First-principles data

[PBEsol] Ag3Sb (Pmm2), +0.5% biaxial strain in the (001) plane: mean atomic volume = 18.9 Å^3/atom; vs experiment: unstrained Ag3Sb (Pmm2): volume = 18.69 Å³/atom (diffraction)
[r²SCAN+rVV10] CaNaO2 (P4/mmm, no. 123) (remark: doubtful: it includes the strain energy of another functional's geometry): formation energy from the elements = -2.03 eV/atom
[PBE] 15R-zinc monosulfide, shear strain of +4.5% between the [11-20] and [1-100] directions: hole eff. mass (directional harmonic avg.) = 0.445 mₑ, elastic strain energy = 3.779 meV atom⁻¹, σ_shear = 1.281 GPa; vs experiment: unstrained ZnS (phase not stated): hole mass = 0.58 m_e
[PBEsol] NiCoAl2 (P4/mmm), on the lattice of RuCoAl2: mean distance to the closest neighbouring atom = 2.510 angstrom, mean distance between the nickel site and the 8 closest atoms = 2.535 angstrom
[PBEsol] YCoGa5 (P4/mmm), at 6 GPa (remark: without LO-TO splitting): top zone-centre optical mode = 303 cm-1
[MACE-MPA-0 (machine-learned potential)] Mg3Al2SnO8 (Cm, no. 8): minimum optical phonon frequency ω_min at the Γ point (imaginary modes negative) = 124.1 cm-1
[LDA] La2RuAlO6 (I4/m), -1% biaxial strain in the (001) plane: net magnetic moment μ = 0.10 μB per atom
[PBEsol] Pb2MnVO6 (Pmm2, no. 25): formation energy from the elements = -1.77 eV/atom
[MACE-MPA-0 (machine-learned potential)] CdZnW2O8 (P2, no. 3), (001) in-plane biaxial strain of -3%, no out-of-plane cell relaxation: elastic strain energy = 19.34 meV atom⁻¹, mean biaxial stress (tension positive) = -9.125 GPa
[LDA] ordered Sn0.25Si0.75C (P-43m, no. 215): second-order elastic constant C44 = 210.9 GPa, Poisson's ratio (Hill) = 0.183, Vickers hardness HV from an empirical formula = 24.86 GPa, polycrystalline longitudinal sound velocity = 9.562 km s⁻¹, transverse wave speed cT in a polycrystalline solid = 5.954 km s⁻¹, Debye temperature from elastic constants = 872.6 K
[PBEsol] L12 Ni3Fe: formation energy from the elements = -0.08 eV/atom
[MACE-MPA-0 (machine-learned potential)] ordered Sn0.25Si0.75O2 (R3m, no. 160): mean atomic volume = 19.8 Å^3/atom
[CHGNet 0.3.0 (machine-learned potential)] antifluorite K2ReBr6 (Fm-3m), +1.2% biaxial strain in the (001) plane (remark: not the ground state): mean atomic volume = 33.3 Å^3/atom; vs experiment: unstrained K2ReBr6 (Fm-3m): volume = 31.65 Å³/atom (diffraction)
[PBEsol] PbZnSSe (R3m, no. 160): hole eff. mass (directional harmonic avg.) = 0.489 mₑ
[r2SCAN] TiNbSi2 (R-3m, no. 166): calculated band-gap energy = 0.00 eV
[PBE] Cd4SSe2Te (Cm, no. 8): hole eff. mass (directional harmonic avg.) = 0.157 mₑ
[PBE] Ti3NbC4 (R-3m): crystallographic density Dx = 5.643 g/cm^3, mean distance to the closest neighbouring atom = 2.181 angstrom, a-axis length = 3.097 angstrom, c-axis lattice parameter = 30.25 angstrom, mean distance between the titanium site and the 6 closest atoms = 2.180 angstrom
[MACE-MPA-0 (machine-learned potential)] SnSi5C6 (P3m1, no. 156): mean atomic volume = 11.4 Å^3/atom
[r2SCAN] cubic ZrO2 (Fm-3m), at 6 GPa: mean atomic volume = 10.7 Å^3/atom; vs experiment: ZrO2 (Fm-3m) at ambient pressure: volume = 10.99 Å³/atom (diffraction)
[PBEsol] InAlAsSb (P3m1, no. 156), +1.5% equibiaxial strain in (10-10): c-axis lattice parameter = 7.189 angstrom, crystallographic density Dx = 4.822 g/cm^3, mean distance to the closest neighbouring atom = 2.572 angstrom, minimum first-shell coordination distance d_min of Sb = 2.660 angstrom, first-shell Sb bond distance (max.) = 2.850 angstrom, strain perpendicular to the (10-10) plane = -1.065 %
[r2SCAN] GeScSbSe2Te2 (I-4m2), +2.4% uniaxial strain along [001] (remark: doubtful): density of states within about 0.2 eV of the Fermi energy = 0.126 states/eV per atom
[LDA (VWN)] TiZr2HfSi4 (Pmm2, no. 25): density of states within about 0.2 eV of the Fermi energy = 0.453 states/eV per atom
[r2SCAN] Cd2SnO4 (Fd-3m) (remark: doubtful: it includes the strain energy of another functional's geometry): ΔE relative to Imma = 101.0 meV atom⁻¹
[PBEsol] ordered Mg0.5Zn0.5O (Pmn2_1, no. 31) (remark: without LO-TO splitting): top zone-centre optical mode = 548 cm-1